DFT results

Crystal  Symmetry  System  Method  Remark  Volume [Å³/atom]  experimental value
Zn4S2TeSe  No. 115  superlattice period 3 + 3  Stillinger-Weber (force field)  -  23.0  -
BiLi2SbS4  No. 123  superlattice period 1 + 1  revTPSS  -  20.7  -
SiGeO4  No. 51  superlattice period 2 + 2  DFT-PBEsol  -  18.9  -
NiPdSi2  No. 59  -  DFT-PBEsol  -  12.7  -
SrScSi4  I-4m2  -  DFT-r2SCAN  -  20.1  -
HfCl4  No. 13  -  r2SCAN+D3(BJ)  doubtful  26.8  volume 27.35 Å³/atom (diffraction)
GaSb  -  -  DFT-PBE  -  29.9  -
CrNbTiN3  No. 164  -  DFT (LDA)  -  9.3  -
W2VCrN4  P2/m  1 + 1 superlattice  DFT-PBE  -  9.4  -
Hf2CN  No. 129  superlattice period 2 + 2  DFT-PBE  -  12.1  -
Ni2PdCoGe2Si2  No. 6  superlattice period 1 + 1  DFT-PBEsol  -  13.0  -
HgCdS2  No. 31  -  PET-MAD-S 1.6 (machine-learned potential)  -  25.8  -